PET-OMat-S (machine-learned potential) gives Sr5Bi3 (P63/mcm) (+1.5% uniaxial strain along [11-20]) a V/N of 39.7 A^3/atom. GGA-PBEsol predicts that SnWO5 (I4mm) (at 20 GPa) has a V/N of 14.7 A^3/atom. PBE+D3(BJ) gives tetragonal SnCuO$_{2}$ (P4mm) a V/N of 15.1 A^3/atom. PW91 predicts that orthorhombic Ta$_{2}$O$_{5}$ (Cmmm) (under uniaxial strain of +1.6% in the [010] direction) has a V/N of 14.1 A^3/atom. Experiment gives unstrained Ta2O5 (Pmmm) a volume of 12.73 Å³/atom (diffraction). GGA-PBE gives monoclinic ordered NbW$_{0.5}$Mo$_{0.5}$O$_{4}$ (C2/m) (+1.6% (100) biaxial strain) a V/N of 11.8 A^3/atom. GFN1-xTB (tight binding) predicts that monoclinic B$_{6}$N$_{3}$AsP$_{2}$ (Cm) has a V/N of 9.0 A^3/atom. GGA-PBE gives Ga2PSb (R3m) a V/N of 25.3 A^3/atom. PET-OMat-S (machine-learned potential) gives orthorhombic ordered AlAs$_{0.25}$Sb$_{0.75}$ (Cmmm) (under an applied pressure of 2 GPa) a V/N of 20.7 A^3/atom. PET-MAD-S 1.6 (machine-learned potential) predicts that orthorhombic ordered In$_{0.5}$Al$_{0.5}$N (Pmn2$_{1}$) (-3% (001) biaxial strain) has a V/N of 12.2 A^3/atom. GGA-PBEsol gives Li2GeO3 (Cmc21) (-0.8% biaxial strain in the (001) plane) a V/N of 10.5 A^3/atom. Experimentally, unstrained Li2GeO3 (Cmc21) has a volume of 10.66 Å³/atom (diffraction). MACE-MPA-0 (machine-learned potential) gives rhombohedral ordered YGa$_{0.5}$Al$_{0.5}$O$_{3}$ (R3) a V/N of 12.0 A^3/atom. GGA-PBE predicts that cubic PtMg (P2$_{1}$3) has a V/N of 16.7 A^3/atom. PBE+U predicts that tetragonal BiPd$_{2}$Gd$_{2}$ (P4/mbm) has a V/N of 23.8 A^3/atom. PET-OMat-S (machine-learned potential) predicts that NiAs-type ZrTe (P6$_{3}$/mmc) has a V/N of 24.1 A^3/atom. In the lab, it shows a volume of 22.75 Å³/atom (diffraction). SevenNet-l3i5 (machine-learned potential) gives tetragonal ordered In$_{0.5}$Ga$_{0.25}$Al$_{0.25}$N (I$\bar{4}$) a V/N of 13.4 A^3/atom. GGA-PBEsol gives phenacite-type Ge$_{3}$N$_{4}$ a V/N of 12.6 A^3/atom.